Computed values

| formula | space group | case | expt. | theory | remark | result |
|---|---|---|---|---|---|---|
| C2 Pd1 Rb2(11$\bar{2}$0) slab | P$\bar{3}$m1, #164 | 8.0 Å film | - | HSE06@PBE | - | CBM depth below vacuum 1.76 eV |
| Hf2MnCo | P4/mmm | (110) surface, 4.4 Å film | - | LDA (VWN) | doubtful: it includes the strain energy of another functional's geometry | γ$_{surf}$ 2.34 J/m² |
| Mo | Im-3m | (110) surface, 20.1 Å film | - | PBE | - | average distance from each atom to its closest neighbor 2.698 Å; geometric slab thickness excluding atomic radii 17.71 Å; minimum distance between any two atoms 2.653 Å |
| GaAlN2 | P3m1 | (11-20) surface, 6.3 Å film | - | PET-OMAD-S (machine-learned potential) | - | γ$_{surf}$ 2.06 J/m² |
| Mo1 Se2 | - | Nb$_{\mathrm{Mo}}$ in a sheet, 14.3% Nb | - | SCAN | - | workfunction 5.57 eV |
| Al2SbBi | P4mm | - | - | PBE+D3 | - | DOS near E$_F$ (about ±0.4 eV) 0.228 states/eV per atom |
| B2 TiCo | Pm-3m | (110) surface, 10.5 Å film | - | vdW-DF | - | magnetic moment per atom 0.12 μB/atom |
| Li1 Na2 O4 Sb1 | P$\bar{6}$m2, #187 | - | - | PBE+D3(BJ) | doubtful: it includes the strain energy of another functional's geometry | E$_{form}$ -1.24 eV per atom |
| Co2 Mo1 Si2 Ti1 | Pmn2$_1$, #31 | - | - | SevenNet-0 (machine-learned potential) | - | E$_{form}$ -0.74 eV per atom |
| SiO2 | P6222 | - | a = 5.02, c = 5.48 Å (β-quartz), density = 2.53 g/cm³ (β-quartz) | PBEsol | - | cell length a 5.086 Å; unit-cell parameter c 5.566 Å; ρ 2.400 g cm⁻³; average distance from each atom to its closest neighbor 1.617 Å; mean bond length at the Si site for 4-fold coordination 1.617 Å |
| rock-salt ZrN | Fm-3m | (001) surface, 9.2 Å film | - | LDA | doubtful: it includes the strain energy of another functional's geometry | γ$_{surf}$ 1.85 J/m² |
| O6 Pb2 Ti1 Zr1 | P4mm, #99 | Li$_{\mathrm{i}}^{0}$, 30-atom cell, from the pure elements | - | LDA | doubtful: it includes the strain energy of another functional's geometry | formation energy -0.55 eV |
| Al6 As1 P4 Sb1(010) slab | Cm, #8 | 17.9 Å film | - | PBEsol | - | VBM depth below vacuum 5.08 eV |
| Se8 Ta1 W3 | Pmm2, #25 | Ta$_{\mathrm{W}}^{0}$ (site 1 of 3), 24-atom cell | - | PBE+D3(BJ) | - | average outward displacement of the defect's nearest neighbors 0.029 Å; maximum host-atom displacement Δr$_{max}$ 0.052 Å |
| Ag1 K1 O3 Si1(001) slab | C2/c, #15 | 5.0 Å film | - | PBE | - | VBM depth below vacuum 4.25 eV |
| Ga3AlN4 | Cm | (010) surface, 4.7 Å film | Ga3AlN4 (alloy, P63mc): band gap = 3.95 eV (film, 106 nm, 300 K, spectroscopic ellipsometry) | HSE06@PBE | - | calculated direct gap E$_g$,dir 2.691 eV |
| ZrTiSe4 | P2/m | sheet, 2 layers | - | PBE+D3(BJ) | - | average distance from each atom to its closest neighbor 2.587 Å; thickness d from the bottommost to the topmost atom 9.197 Å; average layer spacing d$_{avg}$ 5.982 Å |
| Sc2CSe | R-3m | (11-20) surface, 5.3 Å film | - | revPBE | doubtful: it includes the strain energy of another functional's geometry | γ$_{surf}$ 1.52 J/m² |
| Ta2NbIr | Fm-3m | Ti substituting for Nb, 1 in 8 | - | PET-MAD-S 1.6 (machine-learned potential) | - | substitution energy 0.31 eV |
| RuRh | R-3m | - | - | PET-OMAD-S (machine-learned potential) | - | E$_{form}$ 0.08 eV per atom |
| Ge1 Si7 W4 | Amm2, #38 | - | - | r2SCAN | - | cell length a 9.128 Å; unit cell dimension b 4.562 Å; unit-cell parameter c 7.849 Å |
| 3R-NbS2 | R3m | sheet, 1 layer | - | rev-vdW-DF2 | - | DOS near E$_F$ (about ±0.2 eV) 0.880 states/eV per atom |
| Co1 Fe1(010) slab | Cmmm, #65 | 10.0 Å film | - | PBEsol | - | magnetic moment per atom 2.21 μB/atom |
| Ge1 N4 Si2 | P2$_1$/m, #11 | Vac$_{\mathrm{Ge}}^{0}$, 28-atom cell, from the pure elements | - | PBE | - | formation energy 8.78 eV |
| Al2 Cu1 Ir1 | - | thin (110)-oriented layer, about 8 Å thick, with Co for the outermost Al | - | PBE | - | magnetic moment per atom 0.50 μB/atom |
| Nb1 O8 Sc2 Ta1 | C222, #21 | - | - | MACE-MPA-0 (machine-learned potential) | doubtful: the cell and its end members may not have kept one structure | ScTaO$_4$–ScNbO$_4$ mixing energy (I$\bar{4}$m2 endmembers as reference) -1.338 meV per atom |
| rutile HfO$_2$(001) slab | - | 4.8 Å film | HfO2 (phase not stated): electron affinity = 2.7 eV | HSEsol | - | CBM depth below vacuum 1.93 eV |
| Ge2 Si2 Ti1 W1(110) slab | F222, #22 | 8.2 Å film | - | PBEsol | - | γ$_{surf}$ 2.12 J/m² |
| Al4 O10 Si1 Sn1 | Amm2, #38 | - | - | SevenNet-0 (machine-learned potential) | - | V/N 10.4 A^3/atom |
| Ga2 N5 Sc3(110) slab | I4/mmm, #139 | 4.4 Å film | - | PBEsol | - | average distance from each atom to its closest neighbor 2.093 Å; geometric slab thickness excluding atomic radii 2.201 Å; minimum distance between any two atoms 2.021 Å |
| Cd1 O2 Zn1 | P3m1, #156 | - | - | PBE | - | V/N 14.5 A^3/atom |
| As1 Nb1 P1 Ta1 | Imm2, #44 | Vac$_{\mathrm{Nb}}^{0}$, 36-atom cell, from the pure elements | - | PBE | doubtful: it includes the strain energy of another functional's geometry | formation energy 3.86 eV |